DFT results

crystal & space group & theory & V/N [Å³/atom] & experimental value \\
\hline
Sc$_2$GeAt$_2$ & R-3m & r2SCAN+D3(BJ) & 29.7 & - \\
Co$_2$B & Pnma & DFT (r2SCAN) & 8.7 & Co2B (I4/mcm): volume 8.85 Å³/atom (diffraction) \\